Task: estimate the DFT (PBEsol) result for In4SbSe3 (space group I4/mmm, #139).
Answer: elastic constant C33 126.0 GPa, elastic constant C44 19.02 GPa, VRH Poisson's ratio 0.307, isotropic aggregate V_P 3.740 km/s, polycrystalline transverse sound velocity 1.975 km/s and Debye temperature from elastic constants 224.4 K

Task: estimate the r2SCAN meta-GGA result for a sodium-for-titanium substitution (12-fold site) in Ti5Te4 (space group I4/m, #87) (1 of 15 replaced).
Answer: lattice parameter along the a axis 10.22 angstrom, lattice parameter c 3.813 angstrom, mean dopant–neighbour distance over the 12 closest atoms 2.991 angstrom and relative change in volume per atom 1.852 %

Q: What does DFT (PBEsol) give for a germanium-for-phosphorus substitution (next to 2 Al and 2 B) in GaAl3B2P6 (space group C2, #5) (1 of 18 replaced)?
A: The substitution energy is 1.57 eV.

Task: estimate the r2SCAN meta-GGA result for a neutral rhodium-on-platinum antisite defect in MoRh4Pt4 (space group I4/mmm, #139) (simulation box of 27 atoms).
Answer: N(E) within ~0.4 eV of E_F 0.928 states/eV per atom

Q: What does HSE06 hybrid DFT give for a neutral selenium vacancy defect (site 4 of 6) in PdZrMoSe6 (space group Cm, #8) (simulation box of 27 atoms)?
A: The N(E) within ~0.4 eV of E_F is 0.213 states/eV per atom.

Task: estimate the GFN1-xTB (tight binding) result for a neutral silicon vacancy defect (site 1 of 3) in Ge2Si3C5 (space group Imm2, #44) (simulation box of 50 atoms).
Answer: N(E) within ~0.4 eV of E_F 0.275 states/eV per atom

Q: What does HSE06 hybrid DFT give for a neutral nickel vacancy defect (site 2 of 3) in Ni5Ga6 (space group C2/m, #12) (in the nickel-rich limit, using a cell of 33 atoms) (remark: doubtful: it includes the strain energy of another functional's geometry)?
A: The formation energy E_f is 0.76 eV.

Q: What does r2SCAN meta-GGA give for a (100)-oriented surface of V5Pd (space group C2/m, #12) (film 13.3 angstroms in thickness)?
A: The workfunction is 3.98 eV.

Task: estimate the DFT-LDA result for a neutral Te-on-Pb antisite (next to 1 S, 3 Se and 2 Te) in Pb4SSe2Te (space group P2/m) (32-atom cell, from the pure elements).
Answer: formation energy E_f 1.65 eV

Task: estimate the r2SCAN+SOC result for a (001)-oriented surface of LaSn (space group Cmcm, #63) (film 13.2 angstroms in thickness) (remark: doubtful: it includes the strain energy of another functional's geometry).
Answer: E_surf 0.80 J m-2

Task: estimate the HSE03 result for a (11-20)-oriented surface of Ir3Pt (space group R-3m, #166) (film 5.5 angstroms in thickness).
Answer: workfunction 5.25 eV

Task: estimate the PET-MAD-S 1.6 (machine-learned potential) result for InGaAlAs3 (space group P3m1, #156).
Answer: minimum optical phonon frequency ω_min at the Γ point (imaginary modes negative) 48.42 cm^-1

Q: What does HSE06 hybrid DFT give for Na3LiWO5 (space group P-1, #2)?
A: The lattice parameter along the a axis is 5.631 angstrom, the b is 5.981 angstrom and the lattice parameter c is 7.646 angstrom.
In experiments on it, b = 6.025, c = 5.638 Å (single crystal, single-crystal X-ray diffraction, on the paper's own axes).

Q: What does PET-MAD-S 1.6+D3(BJ) (machine-learned potential) give for Cd3HgS2Se2 (space group R3m, #160)?
A: The E_f is -0.64 eV atom⁻¹.

Q: What does AM05 give for full-Heusler Co2FeAl?
A: The N(E) within ~0.4 eV of E_F is 0.512 states/eV per atom, the near-E_F spin polarization is -13.72 % and the highest spin moment of any atom is 2.727 Bohr magnetons.
When CoFe0.5Al0.5 (Pm-3m) is measured, the ordered moment is 2.68 μB (film, 10 nm, for Fe, 300 K, XMCD sum rules).

Q: What does r2SCAN meta-GGA give for Ti3Ga (space group Pm-3n, #223)?
A: The N(E) within ~0.4 eV of E_F is 1.252 states/eV per atom.

Task: estimate the PBEsol+U result for a neutral Au vacancy in GdAuCu4 (space group F-43m) (24-atom cell).
Answer: N(E) within ~0.4 eV of E_F 0.456 states/eV per atom, near-E_F spin polarization 0.17 %, total spin magnetic moment of the cell 28.73 Bohr magnetons and highest spin moment of any atom 6.915 Bohr magnetons

Q: What does r2SCAN meta-GGA give for a neutral hafnium vacancy defect in HfAu2 (space group I4/mmm, #139) (simulation box of 27 atoms)?
A: The mean radial displacement of the defect's first coordination shell (positive outward) is -0.022 angstrom and the largest atomic shift in the host crystal is 0.055 angstrom.

Task: estimate the v2-sregTM result for Co4RhNiAl6 (space group Imm2, #44).
Answer: near-E_F spin polarization 33.16 % and highest spin moment of any atom 0.484 Bohr magnetons

Q: What does HSE06 hybrid DFT give for a chlorine-for-oxygen substitution (next to 1 Hf and 1 Zr) in Ba3Hf2ZrO9 (space group P-3m1, #164) (1 of 18 replaced)?
A: The calculated widest DOS gap near the Fermi level E_F is 4.569 eV and the calculated HOMO-LUMO energy gap ΔE_HL is 0.000 eV.

Task: estimate the DFT (PBEsol) result for Ti2Au2C (space group R-3m, #166).
Answer: bulk elastic modulus 169 GPa

Q: What does B1WC give for Sc2Ag2Ti2Se7S (space group Cm, #8) (remark: doubtful: it includes the strain energy of another functional's geometry)?
A: The mixing enthalpy with respect to Imma ScAgTiS4 and Imma ScAgTiSe4 is 3.685 meV per atom.

Task: estimate the r2SCAN+D3(BJ)-ATM result for an oxygen-for-fluorine substitution (next to 1 As) in CuAsF5 (space group C2/c, #15) (1 of 20 replaced) (remark: not the ground state).
Answer: total spin magnetic moment of the cell 5 Bohr magnetons and highest spin moment of any atom 1.052 Bohr magnetons

Task: estimate the HSE06 hybrid DFT result for a bismuth-for-beryllium substitution in B3 beryllium sulfide (12.5% Bi doping) (remark: doubtful).
Answer: total spin magnetic moment of the cell 0.333 Bohr magnetons and highest spin moment of any atom 0.049 Bohr magnetons

Task: estimate the DFT (PBEsol) result for strontium nitride hydride (space group P-3m1, #164).
Answer: elastic constant C44 15.45 GPa, VRH Poisson's ratio 0.242, isotropic aggregate V_P 4.241 km/s, polycrystalline transverse sound velocity 2.473 km/s and Debye temperature from elastic constants 306.3 K

Q: What does r2SCAN meta-GGA give for a (001)-oriented surface of Zr3Sn (space group Cmcm, #63) (film 7.7 angstroms in thickness)?
A: The average nearest-neighbor distance is 3.035 angstrom, the slab thickness between the outermost nuclei is 5.511 angstrom and the separation of the closest pair of atoms is 2.983 angstrom.

Q: What does DFT (PBEsol) give for a (010)-oriented surface of WInO4 (space group P21/c, #14) (film 7.2 angstroms in thickness)?
A: The workfunction is 5.45 eV.

Task: estimate the r2SCAN meta-GGA result for a neutral scandium-on-indium antisite defect (site 2 of 2) in Sc12TiIn3 (space group P4/mmm, #123) (simulation box of 32 atoms).
Answer: mean radial displacement of the defect's first coordination shell (positive outward) 0.010 angstrom and largest atomic shift in the host crystal 0.066 angstrom

Task: estimate the r2SCAN+rVV10 result for a (10-11)-oriented surface of Ba2SrSb2 (space group P-3m1, #164) (film 12.3 angstroms in thickness) (remark: doubtful: it includes the strain energy of another functional's geometry).
Answer: E_surf 0.52 J m-2

Q: What does TASK give for the (010) surface of Sr2PdAg (space group P21/m) (9.2 Å film)?
A: The N(E) within ~0.2 eV of E_F is 0.447 states/eV per atom.

Q: What does WC give for Rh3AuZn4 (space group Pmmm, #47)?
A: The N(E) within ~0.4 eV of E_F is 0.367 states/eV per atom.

Task: estimate the HSE06 hybrid DFT result for a chlorine-for-boron substitution in AlB2-type yttrium diboride (space group P6/mmm, #191) (1 of 16 replaced) (remark: doubtful: it includes the strain energy of another functional's geometry).
Answer: substitution energy 1.02 eV